Simulation summary

Task: estimate the r2SCAN+rVV10 result for tetragonal scheelite VBiO4.
Answer: net magnetic moment μ 0.0 μ_B/atom

Q: What does r²SCAN give for Bi solute in (001)-oriented Si (+1.8% strain) in contact with Br at Δμ = −0.47 eV?
A: The surface energy γ is 0.782 J m⁻², the clearing chemical potential is -1.10 eV, the average surface stress is 0.0858 N/m, the separation from the nearest phase boundary is 0.61 eV and the ΔE_seg is -2.07 eV.

Task: estimate the r2SCAN+D4 result for the (001) surface of BiBr3 (C2/m).
Answer: surface energy 0.1 J m⁻²

Q: What does r²SCAN give for InNi2MgY4 (Amm2)?
A: The volumetric mass density is 5.29 g/cc, the formation energy with respect to competing phases is 37 meV atom⁻¹, the E_coh per atom is 4.10 eV/atom and the DOS at the Fermi level is 0.59 per eV per atom.

Task: estimate the r2SCAN+rVV10 result for InCsO2 (P63/mmc).
Answer: volume per atom 17 Å³/atom

Q: What does r2SCAN+rVV10 give for Na4TeI2 (R-3m)?
A: The volumetric mass density is 3.09 g/cc and the E_coh per atom is 2.66 eV/atom.

Task: estimate the r²SCAN result for InMn3C (100) (Pm-3m).
Answer: ΔE_H* (r2SCAN) 0.01 eV, ΔE_ads(CH3) at the r²SCAN level 0.81 eV and r2SCAN adsorption energy of H relative to that of CH3 -0.80 eV

Q: What does r²SCAN give for cubic Laves phase Pd2Sr (Fd-3m)?
A: The volume per atom is 20 Å³/atom.
Experimentally, it has a volume of 19.97 Å³/atom (diffraction).